DFT results

compound; space group; system; functional; remark; result; measured
zirconium tantalum aluminum carbide Zr3Ta3Al2C4; P-3m1; -; DFT-PBEsol; -; DOS near EF (about ±0.4 eV) 0.309 states/eV per atom; -
yttrium scandium nitride YSc2N3; Immm; -; DFT-PBE; -; ΔHf -1.80 eV per atom; -
Pb6SSe3Te2; P3m1; neutral Cu interstitial, 48-atom cell, from the pure elements; DFT-r2SCAN; doubtful; ΔEf 1.09 eV; -
Si3CSn2; P3m1; In dopant on a Si site (In_Si) (next to 1 Si and 3 Sn), 1 of 12 replaced; DFT-r2SCAN; -; substitution energy 0.69 eV; -
mercury zinc telluride Hg2ZnTe3; Imm2; (010) facet, 6.9 Å thick film; DFT-PBE; -; calculated Eg (direct) 0.945 eV; -
tin platinum selenide Sn3PtSe8; C2/m; sheet, 2L; LAK; -; valence band maximum below the vacuum level 6.08 eV; -
HfTiSi4; P2/c; -; PET-OMAD-S (machine-learned potential); -; "GH 93.50 GPa; VRH-averaged elastic modulus E 227.9 GPa"; -
scandium indium nitride Sc6InN7; C2/m; neutral vacant N site (Va_N) (site 2 of 4), 28-atom cell, chemical potentials of the pure elements; DFT (LDA); doubtful: it includes the strain energy of another functional's geometry; ΔEf 3.12 eV; -
Si3Ge2C7; Cm; -; DFT-PBEsol; doubtful: the cell and its end members may not have kept one structure; formation energy referenced to the Cm phases of Si5C7 and Ge5C7 17.12 meV/atom; -
(100)-oriented ordered SnSe0.5Te0.5 surface; C2/m; 14.2 Å thick film; DFT-PBEsol; -; surface energy γ 0.36 J/m^2; -
(110)-oriented rock-salt HfN surface; Fm-3m; 14.5 Å thick film; DFT (LDA); -; vacuum work function 3.89 eV; HfN (Fm-3m): work function = 3.7 eV
(110)-oriented Co surface; Fm-3m; 8.7 Å thick film; DFT-PBE; -; net magnetization 1.73 Bohr magnetons per atom; -
(11-20)-oriented BP surface; R-3m; 9.7 Å thick film; DFT-PBE; -; calculated band-gap energy 0.38 eV; bulk BP (zinc blende, F-43m): band gap = 2.0 eV
GeC3Si4O16; C2; -; DFT-PBE; -; "D_calc 2.823 g/cm^3; average nearest-neighbor distance 1.482 Å; a 14.61 Å; b lattice parameter 6.534 Å; c-axis length 6.581 Å; conventional unit cell angle β 116.7 degrees"; -
ordered Al0.5Ga0.5As; I-4m2; Ge dopant on an As site (Ge_As) (next to 2 Al and 2 Ga), 1 of 16 replaced; DFT-PBEsol; -; "a 8.029 Å; c-axis length 11.44 Å; average of the 4 shortest interatomic distances from the doping site 2.452 Å; relative change in mean atomic volume 0.230 %"; -
Ca6SnGeO2; Fm-3m; -; SevenNet-0 (machine-learned potential); -; V/N 22.0 Å^3/atom; -
Na2LiTlTe3; P4/mmm; -; DFT-PBEsol; doubtful: the cell and its end members may not have kept one structure; formation energy referenced to the Pm-3m phases of Li3TlTe3 and Na3TlTe3 4.291 meV/atom; -
AlN; F-43m; (110) surface, 4.6 Å film; HSE06@PBE; -; calculated Eg (direct) 3.491 eV; AlN (F-43m): smallest direct gap = 5.93 eV (film, spectroscopic ellipsometry)
tin copper oxide Sn2CuO3; P4/nmm; -; rev-vdW-DF2; -; ΔHf -1.15 eV per atom; -
Y2ScAlN4; P2/m; neutral Y vacancy (site 1 of 2), 32-atom cell; PBE0; doubtful: the moment doesn't fit the electron count, so bands are partly filled on this k-mesh; "calculated width of the largest electronic gap close to EF 1.180 eV; calculated E_LUMO − E_HOMO 0.000 eV; cell spin magnetic moment 1.5 Bohr magnetons; maximum local spin moment 0.170 Bohr magnetons"; -
Al2NP; R3m; Ge dopant on an Al site (Ge_Al) (4-fold site), 1 of 14 replaced; PBE+D3(BJ); -; "a 3.433 Å; c-axis length 17.39 Å; mean shortest interatomic distance from the doping site 1.972 Å; relative change in mean atomic volume -0.409 %"; -
Ta3CrTe4Se4; -; sheet; DFT-r2SCAN; not the ground state; vacuum work function 4.87 eV; -
(11-20)-oriented MgHg2S2Se surface; P3m1; 8.5 Å thick film; HSE06@PBE; -; CBM depth below vacuum 4.43 eV; -
intermetallic ZrGa3; C2/m; neutral B interstitial defect (B_i), 32-atom supercell; DFT-PBE; -; DOS near EF (about ±0.4 eV) 0.296 states/eV per atom; -